ordered LiAlS₀.₅Se₁.₅ (#5); HSE; calculated minimum direct band gap: 4.054 eV
CaMgAl (P-62m); PET-OMat-S (machine-learned potential) (remark: without LO-TO splitting); highest phonon wavenumber at q = 0 (without LO–TO splitting): 252 1/cm
ordered Ge₀.₅Sn₀.₅S₀.₇₅Se₀.₂₅ (#160); r²SCAN (remark: doubtful: it relaxed to a cell whose proportions differ from the given one's by over 8%); GH: 16.26 GPa; polycrystalline Young's modulus (Hill): 40.58 GPa; elastic stiffness constant C11: 82.89 GPa; elastic stiffness constant C12: 26.35 GPa; elastic stiffness constant C13: 24.45 GPa
K₅AuO₂S (#123); PBEsol+D3; calculated minimum direct band gap: 1.689 eV
HgZnCdSe₃ (#9), +2% uniaxial strain along [010]; HSE; cell volume per atom: 27 A^3/atom
TiVWSi₆ (#42); LDA; E_form: -0.5 eV per atom
ordered Cd₀.₂₅Zn₀.₇₅S₀.₆₂₅Se₀.₃₇₅ (#156); HSE (remark: doubtful: it includes the strain energy of another functional's geometry); E_form: -0.9 eV per atom
In3Ga3Sb5As (P3m1); r²SCAN; ρ_calc: 5.537 g/cm3; average nearest-neighbor distance: 2.681 Å; a: 4.435 Å; c-axis lattice parameter: 21.78 Å; average nearest-neighbor distance at the 4-coordinate Sb site: 2.728 Å
α-Ti (P63/mmc), +4.5% shear strain between [11-20] and [1-100]; GGA-PBEsol; minimum optical phonon frequency ω_min at the Γ point (imaginary modes negative): 123.7 1/cm
La₆IrO₁₂ (#148), +1.6% uniaxial strain along [0001]; r2SCANh; calculated band-gap energy: 2.0 eV
NiCo4Pd (P2/m); LDA; net spin moment: 1.3 μ_B/atom
HgZnSi2P4 (I-4); PET-MAD-S 1.6+D3(BJ) (machine-learned potential); cell volume per atom: 20 A^3/atom
MoMnFeAl (#99); HSE; calculated band-gap energy: 0.0 eV
Ca₂Bi₃ (#71); HSE; E_form: -0.7 eV per atom
ScMgAlO₄ (#160); GGA-PBEsol (remark: without LO-TO splitting); highest phonon wavenumber at q = 0 (without LO–TO splitting): 715 1/cm [lab value: ScMgAlO4 (alloy, R-3m): highest zone-centre phonon 840 cm⁻¹ (polarised Raman scattering)]
ordered GaP₀.₅As₀.₂₅Sb₀.₂₅ (#156), -1% uniaxial strain along [1-100]; HSE; calculated band-gap energy: 0.3 eV